First-principles data

With DFT (r2SCAN), we obtain for a (11-20) film of Gd2O3 (about 7 Å thick) a calculated band gap of 2.85 eV. Calculations on LaOsGe$_3$ in I4mm, #107 with DFT (r2SCAN) yield a calculated band gap of 0.00 eV. With hybrid DFT (HSE06), we obtain for the (001) face of Co$_5$Ni$_2$ in C2/m, #12 (thickness t = 10.8 Å) a calculated band gap of 0.00 eV. With HISS+SOC, we obtain for the (010) face of Rb$_2$SnZn$_2$Te$_4$ in C2/m, #12 (thickness t = 6.7 Å) a calculated band gap of 1.74 eV. Calculations on the (11-20) surface of Fe2PtNi in R-3m (7.8 Å film) with hybrid DFT (HSE06) yield a calculated band gap of 0.00 eV. Calculations on the (010) face of Lu$_3$Ru$_2$Ge$_3$ in Cmcm, #63 (thickness t = 10.5 Å) with hybrid DFT (HSE06) yield a calculated band gap of 0.00 eV. Calculations on RbGaF$_3$ in P-1, #2 with hybrid DFT (HSE06) yield a calculated band gap of 6.29 eV. Experimentally, bulk CuInTe2 (I-42d) has a band gap of 0.95 eV. Calculations on the (100) face of CuInTe$_2$ in Pmn2$_1$, #31 (thickness t = 8.8 Å) with HISS+SOC yield a calculated band gap of 1.46 eV.